crystal; symmetry; case; functional; remark; result; experiment
triclinic niobium oxydibromide; P-1, no. 2; -; r²SCAN+rVV10; -; volume 22.8 Å³ per atom; -
rhombohedral LiGaSiO4; R3, no. 146; -; DD-r²SCANH with spin-orbit coupling; -; calculated band gap 8.43 eV; -
CaSO4; Fmm2; gap: HSE06, wavelength: 589, thickness: 500; r2SCAN; -; calculated Kane energy of the transition across the least direct gap 0.01 eV; -
KVCl3; P63/mmc; -; r2SCAN; -; calculated band gap 2.63 eV; -
Br; Cmce; -; r²SCAN+D3; -; calculated band gap 1.66 eV; -
Be2(BF4)F3; Imm2; -; r2SCAN; -; "density 1.69 g/cm³; cohesive energy 5.27 eV/atom"; -
orthorhombic V2Sb; Pmmn, no. 59; -; r2SCAN; -; formation energy -0.23 eV per atom; -
rhombohedral MnMo2O4; R-3m, no. 166; gap: HSE06, wavelength: 589, thickness: 500; r²SCAN+U with independent particles and HSE06's gap, at long wavelengths; -; "long-wave refractive index by independent particles 2.24; long-wave birefringence by independent particles 0.039"; -
trigonal CuBS2; P3m1, no. 156; -; HSE06; -; calculated band gap 0.79 eV; CuBS2 (I-42d): band gap = 3.61 eV (powder, UV-Vis diffuse reflectance)
monoclinic SrY2TiO6; P2_1, no. 4; -; r2SCAN; -; volume 13.0 Å³ per atom; -
tetragonal YCu2Si2; P4/nmm, no. 129; -; r2SCAN; -; volume 15.6 Å³ per atom; -
tetragonal CoMnN2; I-42d, no. 122; -; r2SCAN; -; "density 5.74 g/cm³; energy above competing phases 52 meV/atom; cohesive energy 4.63 eV/atom; states at Fermi level 0.27 per eV per atom"; -
orthorhombic Ca3La3Sb4; Pmc2_1, no. 26; -; r2SCAN; -; volume 34.4 Å³ per atom; -
UCr2Si2C; P4/mmm; -; r2SCAN; -; "density 8.35 g/cm³; energy above competing phases -16 meV/atom; cohesive energy 5.26 eV/atom; states at Fermi level 0.45 per eV per atom"; -
tetragonal RbFeCrSe2; I-4m2, no. 119; -; r2SCAN; the magnetic order is undecided; magnetic moment 0.20 μB per atom; -
MnVI6; Fdd2; -; r²SCAN+rVV10; -; magnetic moment 0.75 μB per atom; -
Mn2NBr; I-42d; -; r2SCAN; -; "largest atomic moment 3.64 μB; magnetisation 0.00 T; lead of parallel spins over the best other order -307 meV per magnetic atom"; -
cubic NbFe; Pm-3m, no. 221; -; r2SCAN; -; bulk modulus 171 GPa; -
monoclinic Ag2HfTe3; C2/m, no. 12; -; HSE06; -; calculated band gap 1.05 eV; -
monoclinic NaNd2OsO6; P2_1/c, no. 14; -; r2SCAN; -; volume 13.0 Å³ per atom; volume = 12.94 Å³/atom (294 K, diffraction)
orthorhombic K2PtRuO6; Imma, no. 74; -; r2SCAN; -; "largest atomic moment 1.14 μB; magnetisation 0.00 T; size of the spin polarisation at Fermi level 0.0 %; lead of parallel spins over the best other order -77.6 meV per magnetic atom"; -
tetragonal RbAgCdTe2; I-4m2, no. 119; -; HSEsol; -; "calculated least direct gap 1.71 eV; density 5.92 g/cm³; energy above competing phases -14 meV/atom"; -
monoclinic manganese(I) chloride; P2_1/m, no. 11; -; r²SCAN+U+rVV10; -; density 3.41 g/cm³; -
rhombohedral LiMn2ScO6; R3, no. 146; -; r²SCAN+U; the magnetic order is undecided; magnetic moment 0.60 μB per atom; -